Calculated properties

formula  space group  case  expt.  method  V/N [A^3/atom]
Cu3PS4  Pm  +0.8% biaxial strain in the (001) plane  unstrained Cu3PS4 (Pmn21): volume = 17.52 Å³/atom (diffraction)  r2SCAN  17.6
hexagonal LaAuGe  P6₃mc  -  volume = 23.45 Å³/atom (diffraction)  MACE-MPA-0 (machine-learned potential)  24.4
monoclinic CrFeB₈  P2/m  (001) in-plane biaxial strain of -1.2%  -  MACE-MPA-0 (machine-learned potential)  7.2
orthorhombic ordered Hf₀.₅Ti₀.₅Ge  Pmma  (001) in-plane biaxial strain of +0.75%  -  MACE-MPA-0 (machine-learned potential)  17.7